Computed values

Formula, Space group, Case, Method, Remark, Highest Γ-point phonon frequency [cm-1], experimental value
TiPt5, No. 65, -, EAM (force field), without LO-TO splitting, 241, -
fluorite-type SrCl2, No. 225, -, PBEsol+D3(BJ), without LO-TO splitting, 191, -
InGa3N2As2, No. 160, -, DFT (PBEsol), without LO-TO splitting, 549, -
LaLuCo2Si2, Imma, -1.2% uniaxial strain along [100], r2SCAN meta-GGA, without LO-TO splitting, 411, -
In3GaP4, No. 6, -, r2SCAN meta-GGA, without LO-TO splitting, 354, -
BeS, No. 136, "(001) biaxial strain, ε = +3%", DFT (PBEsol), without LO-TO splitting, 605, -
Ti3AuZn2, P4mm, -, PET-OMat-S (machine-learned potential), without LO-TO splitting, 261, -
GeSi3, No. 122, +1.5% uniaxial deformation along [100], GFN1-xTB (tight binding), without LO-TO splitting, 431, "Si0.75Ge0.25 (diamond-type random alloy, Fd-3m): highest zone-centre phonon = 502 cm⁻¹ (film, 300 K, Raman scattering)"
As2O2Se, No. 139, -, HSE06 hybrid DFT, without LO-TO splitting, 464, -
Ga2AlBP4, P3m1, "+3% biaxial strain in the (10-10) plane, other dimensions held", DFT (PBEsol), without LO-TO splitting, 647, -
InGa3P2Sb2, No. 6, -3% uniaxial deformation along [100], DFT (PBEsol), without LO-TO splitting, 346, -
Mg2Pb3, No. 166, -, DFT (PBEsol), without LO-TO splitting, 201, -
TlAlPAs, No. 160, -, r2SCAN meta-GGA, without LO-TO splitting, 414, -
ScIn2AlN4, No. 160, -, MACE-MPA-0 (machine-learned potential), without LO-TO splitting, 633, -
Ta2AlB, No. 194, -, PET-OMat-S (machine-learned potential), without LO-TO splitting, 683, -
Pb2Sb2O4BrCl, Amm2, -0.8% uniaxial strain along [001], DFT (PBEsol), without LO-TO splitting, 548, -
Ti2Pt2NiCuAl2, No. 115, -, r2SCAN meta-GGA, without LO-TO splitting, 337, -
YSeF, No. 129, -, r2SCAN+D3(BJ), without LO-TO splitting, 322, -
Hf5Pt3, No. 115, +2% uniaxial deformation along [001], DFT (PBEsol), without LO-TO splitting, 234, -
BeZn3S4, No. 215, -0.8% uniaxial deformation along [001], r2SCAN meta-GGA, without LO-TO splitting, 492, -
Ga3PBi2, No. 156, -, PET-OMAD-S (machine-learned potential), without LO-TO splitting, 321, -
Na2PbGeSe4, No. 8, "(010) biaxial strain, ε = +0.75%", r2SCAN meta-GGA, without LO-TO splitting, 271, -
Cd2SnSiP4, I-4, -, r2SCAN meta-GGA, without LO-TO splitting, 455, -
YZr2N3, No. 139, -, DFT (PBEsol), without LO-TO splitting, 511, -